Simulation summary

We ran r²SCAN on ScWCr in Imma and found that its antiferromagnetic transition temperature is 359 K, its mean-field transition temperature TMF is 815 K, its Weiss constant θ is -709 K, its spin-wave bandwidth is 237 meV and its maximum magnon velocity is 76 km s⁻¹. We ran r²SCAN on BaLaCu₂O₅ in P4/mmm and found that its antiferromagnetic transition temperature is 166 K, its mean-field transition temperature TMF is 398 K, its Weiss constant θ is -177 K, its spin-wave bandwidth is 380 meV and its maximum magnon velocity is 35 km s⁻¹. We ran r²SCAN on Hf3Fe2Ru in P4/mmm and found that its antiferromagnetic transition temperature is 430 K, its spin-wave bandwidth is 375 meV and its maximum magnon velocity is 73 km s⁻¹. We ran r²SCAN on Ca₂MnS₃ in Pnma and found that its antiferromagnetic transition temperature is 47 K. When Ba₃Rh₂O₇ in I4/mmm is calculated with r²SCAN, the antiferromagnetic transition temperature is 151 K. When CaLaMo₂O₆ in Pm is calculated with r²SCAN, the antiferromagnetic transition temperature is 182 K and the mean-field transition temperature TMF is 292 K. We ran r²SCAN on Cs₂Mn₃Te₄ in Ibam and found that its antiferromagnetic transition temperature is 175 K, its mean-field transition temperature TMF is 676 K, its spin-wave bandwidth is 81 meV, its maximum magnon velocity is 12 km s⁻¹ and its velocity of the slowest spin waves is 1.8 km s⁻¹. We ran r²SCAN on Ca3Mo2O7 in Cmc21 and found that its antiferromagnetic transition temperature is 93 K and its spin-wave bandwidth is 75 meV. We ran r²SCAN on GaVO3 in Cmcm and found that its antiferromagnetic transition temperature is 15 K, its mean-field transition temperature TMF is 237 K and its Weiss constant θ is -215 K. When KBaFeO3 in Cmce is calculated with r²SCAN, the antiferromagnetic transition temperature is 88 K and the velocity of the slowest spin waves is 3.4 km s⁻¹. We ran r²SCAN on NaFeN in P21/c and found that its antiferromagnetic transition temperature is 314 K, its maximum magnon velocity is 50 km s⁻¹ and its velocity of the slowest spin waves is 9.2 km s⁻¹. When Y₂ScGa in P4/mmm is calculated with r²SCAN, the antiferromagnetic transition temperature is 432 K, the mean-field transition temperature TMF is 727 K, the Weiss constant θ is 523 K, the maximum magnon velocity is 28 km s⁻¹ and the velocity of the slowest spin waves is 20 km s⁻¹. When Zr4FeIr in I422 is calculated with r²SCAN, the antiferromagnetic transition temperature is 49 K, the mean-field transition temperature TMF is 62 K, the Weiss constant θ is -116 K and the spin-wave bandwidth is 35 meV. We ran r²SCAN on Sc₃PtZn in Cmcm and found that its antiferromagnetic transition temperature is 173 K and its maximum magnon velocity is 11 km s⁻¹. We ran r²SCAN on MgNiO2 in I41/amd and found that its antiferromagnetic transition temperature is 168 K, its mean-field transition temperature TMF is 435 K and its Weiss constant θ is -383 K. When Cs₂Mn₃Se₄ in Ibam is calculated with r²SCAN, the antiferromagnetic transition temperature is 187 K and the mean-field transition temperature TMF is 841 K. We ran r²SCAN on TiVCu₄Al₂ in P4/mmm (remark: With all its spins parallel, the crystal lies 42 meV per spin above this order in r2SCAN, which is far more than in the model. So its spins don't follow the model, and none of these values can be relied on) and found that its antiferromagnetic transition temperature is 226 K, its mean-field transition temperature TMF is 300 K, its Weiss constant θ is 166 K and its maximum magnon velocity is 45 km s⁻¹. We ran r2SCAN+U on EuPd₂P₂ in I4/mmm and found that its antiferromagnetic transition temperature is 13 K, its mean-field transition temperature TMF is 22 K, its Weiss constant θ is -25 K and its spin-wave bandwidth is 2.2 meV. Experimentally, it has a Néel temperature of 18.2 K (from magnetisation and resistivity, on a single crystal) and a Curie-Weiss temperature of -30 K (give or take 3, from the magnetic susceptibility, on a single crystal). We ran r²SCAN on Cr₆GaAs in R-3 (remark: The state that began with all its spins parallel has lost its moments, and lies 110 meV per spin above this order in r2SCAN, which is far less than parallel spins do in the model. So its spins don't follow the model, and none of these values can be relied on) and found that its antiferromagnetic transition temperature is 1360 K. When MnAlO3 in P-1 is calculated with r²SCAN, the antiferromagnetic transition temperature is 86 K, the mean-field transition temperature TMF is 228 K and the Weiss constant θ is -219 K. When RaMn2P2 in I4/mmm is calculated with r²SCAN, the antiferromagnetic transition temperature is 410 K. When Zr₃FeC in Cmcm is calculated with r²SCAN, the antiferromagnetic transition temperature is 387 K, the mean-field transition temperature TMF is 507 K, the Weiss constant θ is -0.24 K, the spin-wave bandwidth is 186 meV and the maximum magnon velocity is 49 km s⁻¹. When MgCo₂Al in P4/mmm is calculated with r²SCAN (remark: The state that began with all its spins parallel has lost its moments, and lies 22 meV per spin above this order in r2SCAN, which is far less than parallel spins do in the model. So its spins don't follow the model, and none of these values can be relied on), the antiferromagnetic transition temperature is 667 K, the maximum magnon velocity is 180 km s⁻¹ and the velocity of the slowest spin waves is 100 km s⁻¹. We ran r2SCAN+U on EuIr₂Si₂ in I4/mmm and found that its antiferromagnetic transition temperature is 14 K, its mean-field transition temperature TMF is 19 K, its Weiss constant θ is 16 K, its spin-wave bandwidth is 2.9 meV and its maximum magnon velocity is 0.43 km s⁻¹. We ran r²SCAN on Ca₂CoAuN in P4/mmm and found that its antiferromagnetic transition temperature is 348 K, its mean-field transition temperature TMF is 777 K, its spin-wave bandwidth is 543 meV and its maximum magnon velocity is 310 km s⁻¹. When EuTa₂O₆ in P4/mmm is calculated with r2SCAN+U, the antiferromagnetic transition temperature is 2.2 K, the mean-field transition temperature TMF is 3.4 K and the Weiss constant θ is 1.8 K. When Zr₂Mn in P-3m1 is calculated with r²SCAN, the antiferromagnetic transition temperature is 927 K, the mean-field transition temperature TMF is 1090 K, the Weiss constant θ is -114 K, the spin-wave bandwidth is 195 meV and the maximum magnon velocity is 61 km s⁻¹. We ran r²SCAN on Ti₂AuZn in Pmmm and found that its antiferromagnetic transition temperature is 212 K and its maximum magnon velocity is 15 km s⁻¹. When Na₃LiTc₂O₆ in C2/m is calculated with r²SCAN, the antiferromagnetic transition temperature is 88 K, the mean-field transition temperature TMF is 207 K and the Weiss constant θ is -197 K. We ran r²SCAN on Sr₃Mn₂O₆ in I4/mmm and found that its antiferromagnetic transition temperature is 122 K, its maximum magnon velocity is 12 km s⁻¹ and its velocity of the slowest spin waves is 0.57 km s⁻¹. When ScZr₂Mn in I4/mmm is calculated with r²SCAN, the antiferromagnetic transition temperature is 814 K, the mean-field transition temperature TMF is 1000 K, the Weiss constant θ is 0.65 K, the spin-wave bandwidth is 199 meV, the maximum magnon velocity is 78 km s⁻¹ and the velocity of the slowest spin waves is 46 km s⁻¹. We ran r²SCAN on Rh2O3(II)-type Fe2O3 in Pbcn and found that its antiferromagnetic transition temperature is 701 K, its mean-field transition temperature TMF is 908 K, its Weiss constant θ is -1260 K, its spin-wave bandwidth is 119 meV, its maximum magnon velocity is 40 km s⁻¹ and its velocity of the slowest spin waves is 30 km s⁻¹. When Fe2O3 (phase not stated) is measured, the Néel temperature is 675 °C, or 948 K (printed as Curie temperature). When Fe2O3 (α, R-3c) is measured, the Curie-Weiss temperature is -2940 K (from susceptibility well above the Néel temperature).